Simulation summary

compound & symmetry & system & observed & theory & average volume per atom [Å3/atom] \\
\hline
NOSb & I2_12_12_1 & - & - & HSE06 & 21 \\
HfZr2 & P6/mmm & -1% biaxial strain in the (0001) plane & - & r2SCAN+SOC & 22 \\
AuPt2Zn3 & P4/mmm & at 3 GPa & - & r2SCAN+D3(BJ)-ATM & 14 \\
MgHfAs2 & C2/m & - & - & r2SCAN+SOC & 21 \\
CuMn & P4/mmm & - & - & rMS-RPBEl & 13 \\
BiNb2O8Sb & Cm & - & - & SevenNet-0 (machine-learned potential) & 15 \\
AuBa2Sb & Amm2 & - & - & GGA-PBEsol & 35 \\
AuCu2Zn & P4/mmm & - & - & r2SCAN+SOC & 13 \\
CaLi2S2 & P-3m1 & - & - & PBEsol+D3(BJ) & 17 \\
Ir2CuPtAl4 & C222 & - & - & PET-OMat-S (machine-learned potential) & 14 \\
Cd2Hg2SSe2Te & Amm2 & - & - & r²SCAN & 30 \\
ScAgIn2 & Fm-3m & - & - & r²SCAN & 21 \\
AgF6GaSn & P312 & at 20 GPa & - & PET-OMat-S (machine-learned potential) & 12 \\
As2In5Sb3 & R3m & -0.75% biaxial strain in the (11-20) plane & - & r2SCAN+D4 & 32 \\
MgSe3Si & R-3 & - & - & MS-PBEl & 21 \\
NbNi5 & P-62m & - & - & vdW-DF-cx & 11 \\
B2CrMo & Amm2 & - & - & PET-OMat-S (machine-learned potential) & 9 \\
MnO2Zn & P-4m2 & - & - & vdW-DF-cx & 12 \\
CsRbLi4Cl6 & C2/m & - & - & GGA-PBEsol & 23 \\
Cd3S3SnTe & R3m & - & - & LC-ωPBE & 27 \\
CdGaY & P6_3mc & at 4 GPa & - & r2SCAN+SOC & 21 \\
RbS2Sc & P6_3/mmc & - & RbS2Sc (R-3m): volume 23.98 Å³/atom (293 K, diffraction) & PET-OMAD-S+D3(BJ) (machine-learned potential) & 22 \\
Cs2H4Mg & I4/mmm & - & Cs2H4Mg (Pnma): volume 23.59 Å³/atom (diffraction) & PBEsol+D3 & 18 \\
S8SiSn6 & F-43m & - & - & r2SCAN+rVV10 & 31 \\